Calculated properties

NiRu7 (P-6m2), -0.5% biaxial strain in the (10-10) plane; DFT-PBEsol; mean atomic volume 13 Å³/atom
C8H5NiS5 (P21), at 3 GPa; rVV10; mean atomic volume 12 Å³/atom [experiment: C8H5NiS5 (P21) at ambient pressure: volume 14.36 Å³/atom (293 K, diffraction)]
BaIn$_{6}$Pb$_{2}$ (P4/mmm); HSE03+SOC; mean atomic volume 31 Å³/atom
vanadia (P$\bar{1}$); HSE06+D3; mean atomic volume 14 Å³/atom [experiment: V2O5 (Pmmn): volume 12.91 Å³/atom (diffraction)]
BaSrO2 (P-6m2), +1% uniaxial strain along [11-20]; PET-MAD-S 1.6 (machine-learned potential); mean atomic volume 19 Å³/atom
AgCsF$_{6}$Ge (P312); PET-MAD-S 1.6 (machine-learned potential); mean atomic volume 20 Å³/atom
TiBi₂AlO₆ (R3); MACE-MPA-0 (machine-learned potential); mean atomic volume 12 Å³/atom
Al$_{7}$Pd$_{2}$Y$_{3}$ (R$\bar{3}$m); DFT (r2SCAN); mean atomic volume 19 Å³/atom
AlCu$_{10}$Pt (P$\bar{6}$2m); revTPSS; mean atomic volume 12 Å³/atom
lead metastannate (Fd$\bar{3}$m), at 4 GPa; DFT (r2SCAN); mean atomic volume 15 Å³/atom [experiment: PbSnO3 (Fd-3m) at ambient pressure: volume 15.39 Å³/atom (diffraction)]
TiMoCN (R3m), at 6 GPa; DFT (LDA); mean atomic volume 9 Å³/atom
AuCu$_{2}$Mg (I$\bar{4}$m2); PET-MAD-S 1.6 (machine-learned potential); mean atomic volume 14 Å³/atom
Ag3AlGa2S6 (P31c), +0.8% uniaxial strain along [11-20]; DFT (r2SCAN); mean atomic volume 19 Å³/atom
Ru2CuAl6 (C2/m); SevenNet-l3i5 (machine-learned potential) (remark: doubtful: it relaxed to a cell whose proportions differ from the given one's by over 8%); mean atomic volume 14 Å³/atom
Mo$_{3}$Te$_{8}$V (Imm2); r2SCAN+rVV10; mean atomic volume 26 Å³/atom
strontium zirconium selenide (Pnma), under uniaxial strain of +0.5% in the [001] direction; DFT (r2SCAN); mean atomic volume 26 Å³/atom
CuPt$_{6}$Zr (P4/mmm), at 8 GPa; DFT (r2SCAN); mean atomic volume 15 Å³/atom
Au$_{3}$CuSc$_{4}$ (P4/mmm); MACE-MPA-0 (machine-learned potential); mean atomic volume 19 Å³/atom
In2Al4P3Sb3 (P3m1); PET-OMAD-S (machine-learned potential); mean atomic volume 26 Å³/atom
O$_{8}$Ta$_{3}$Zn$_{2}$ (C2/m); MACE-MPA-0 (machine-learned potential); mean atomic volume 12 Å³/atom
C8H6Se2 (P21/c), at 4 GPa; HSE06+D3; mean atomic volume 10 Å³/atom
Cd3Se2Te (P31m); N12; mean atomic volume 30 Å³/atom
Rb2ReCl6 (Fm-3m); DFT (r2SCAN); mean atomic volume 28 Å³/atom
C$_{4}$H$_{20}$B$_{4}$Cl$_{2}$N$_{2}$O$_{6}$ (P$\bar{1}$), at 3 GPa; HSE06+D3; mean atomic volume 8 Å³/atom